Simulation summary

* cotunnite (lead chloride) (Pnma, No. 62): r2SCAN+rVV10 formation energy per atom -1.46 eV atom⁻¹; vs measured: formation enthalpy = -359.5 kJ/mol, or -1.242 eV per atom (at 298 K)
* Ca(HF)(AsF₆)₂ (P2₁/c, No. 14): r2SCAN formation energy per atom -2.59 eV atom⁻¹